DFT results

Mg4SSe3 (P3m1) | DFT (PBEsol) | ΔHf -1.26 eV per atom
rock-salt ZnS (Fm-3m, No. 225), biaxially strained by -2.4% in the (001) plane, cell otherwise fixed | DFT (r2SCAN) | avg. NN distance rNN 2.471 Å | shortest Zn–X distance (X in the first shell) 2.471 Å | first-shell Zn bond distance (max.) 2.532 Å
CoPt3GeSi3 (Pm, No. 6), under biaxial strain of -1.6% in the (010) plane | TPSS | mean density of states in a window of roughly ±0.2 eV centred on EF 0.277 states/eV per atom
ordered NiBr0.5Cl1.5 (P1, No. 1), P1-ordered, unlike-pair fraction 36% | PBEsol+DMFT | computed VBM–CBM gap 3.58 eV
Bi (I4/mmm, No. 139) | hybrid DFT (HSE06) | computed VBM–CBM gap 0.00 eV; vs experimental value: Bi (phase not stated): band gap 0.8 eV (monolayer, planar honeycomb bonded to SiC(0001), topologically nontrivial gap)
Re3Se2Te4 (P-6m2, No. 187) | r2SCAN+SOC | mean density of states in a window of roughly ±0.2 eV centred on EF 0.562 states/eV per atom | largest local spin magnetic moment μ_spin 0.941 μ_B | magnitude of the largest atomic orbital magnetic moment 0.086 μ_B
V3NbW2Ag2 (Pmm2), at 3 GPa | DFT (LDA) | mean density of states in a window of roughly ±0.2 eV centred on EF 1.037 states/eV per atom
SrCu7O12 (Im-3) | DFT (r2SCAN) | mean density of states in a window of roughly ±0.4 eV centred on EF 0.466 states/eV per atom
Hg3Zn4S3Te4 (R3m, No. 160) | PET-OMat-S (machine-learned potential) | ΔHf -0.34 eV per atom
Hf2TiGe (Cmcm, No. 63) | DFT (r2SCAN) | volume 18.5 Å³ per atom
rock-salt CdTe (Fm-3m, No. 225), under biaxial strain of +1.5% in the (111) plane | GW (G₀W₀@PBEsol) | computed VBM–CBM gap 0.00 eV; vs experimental value: unstrained CdTe (F-43m): band gap 1.44 eV
CdZr3Se (Cmcm, No. 63) | TM (remark: doubtful: it includes the strain energy of another functional's geometry) | ΔHf -0.51 eV per atom